Calculated properties

Task: estimate the PBE result for Ni3Ti2S2 in R-3m (on the lattice of Ni3Sn2S2).
Answer: density of states within about 0.2 eV of the Fermi level 1.205 states/eV per atom, spin polarisation near the Fermi level 37.72 % and largest spin moment on one atom 0.764 μB

Task: estimate the PET-OMAD-S (machine-learned potential) result for RuCoSi2 in P4/mmm.
Answer: shear modulus (Hill average) 98.08 GPa, Young's modulus (Hill average) 259.1 GPa, elastic constant C11 361.3 GPa, elastic constant C12 194.8 GPa, elastic constant C13 156.3 GPa and elastic constant C33 430.2 GPa

Task: estimate the r2SCAN result for AlB2-type hafnium diboride in P6/mmm (at 2.5 GPa).
Answer: resistivity at 300 K 4.8 μΩ cm
As measured, HfB2 (P6/mmm) at ambient pressure has a resistivity of 11 μΩ cm.

Q: What does TASK give for magnesium germanium nitride (MgGeN2) in R-3m?
A: The hole mass (harmonic mean over directions) is 0.632 m_e.

Task: estimate the LDA result for ZnSiN2 in P3m1 (at 4.5 GPa).
Answer: calculated band gap 0.97 eV

Task: estimate the PBEsol result for aluminium (Al) in I4_1/amd.
Answer: density 2.389 g/cm³, mean distance to the nearest neighbour 2.710 Å, lattice constant a 5.246 Å, lattice constant c 2.726 Å and mean distance from the Al site to its 6 nearest neighbours 2.715 Å
In experiments on Al (Fm-3m), the density is 2.698 g/cm³ (at STP).

Task: estimate the PBEsol result for Nb2VCN2 in I4mm.
Answer: lowest optical phonon at the zone centre (negative if imaginary) 103.3 cm⁻¹

Task: estimate the r2SCAN result for InGaSbP3 in P3m1.
Answer: density 4.470 g/cm³, mean distance to the nearest neighbour 2.498 Å, lattice constant a 4.369 Å, lattice constant c 8.970 Å and mean distance from the Sb site to its 4 nearest neighbours 2.533 Å

Q: What does HSE06 give for Ga2PAs in I-42d (on the lattice of In2PAs)?
A: The calculated band gap is 0.21 eV.
As measured, unstrained Ga2PAs (alloy, F-43m) has a band gap of 2.0 eV (300 K).

Q: What does PBEsol give for NaNbS2 in P6_3/mmc (-1.5% uniaxial strain along [0001], other dimensions held)?
A: The mean electron effective mass is 0.55 electron masses.

Q: What does r²SCAN+D3(BJ) give for zinc-blende aluminium arsenide in F-43m (+1.6% uniaxial strain along [001]) (remark: without LO-TO splitting)?
A: The highest zone-center phonon frequency is 362 cm⁻¹.
In the lab, unstrained AlAs (zinc blende, F-43m) shows a highest zone-centre phonon of 363 cm⁻¹ (Raman).

Task: estimate the GW (G0W0@PBE) result for zinc-blende ZnSe in F-43m (+2% uniaxial strain along [111]).
Answer: calculated band gap 2.27 eV
As measured, unstrained ZnSe (F-43m) has a band gap of 2.67 eV (300 K, direct).